Simulation summary

We ran GLLB-SC on orthorhombic tridymite (silicon dioxide) (space group C2221, No. 20) and found that its calculated minimum direct band gap is 10.12 eV. Experiment gives SiO2 (P42/mnm) an optical gap of 8.75 eV (single crystal, 290 K, optical absorption threshold). We ran PBEsol on Sn3Ge3S2Te4 (space group Pm, No. 6) (remark: doubtful: the gap is so narrow that the bands may be crossed or inverted) and found that its calculated minimum direct band gap is 0.192 eV. When cadmium(II) oxide (space group Fm-3m, No. 225) (-1% biaxial strain in the (110) plane) is calculated with HSE06, the calculated minimum direct band gap is 2.261 eV, the strain energy per atom is 1.791 meV per atom and the average in-plane stress (tensile positive) is -2.211 GPa. In the lab, unstrained CdO (rocksalt, Fm-3m) shows a smallest direct gap of 2.3 eV (optical band gap). We ran r2SCAN on Ag3CuSi2Se6 (space group P1, No. 1) (at 4 GPa) and found that its calculated minimum direct band gap is 0.732 eV.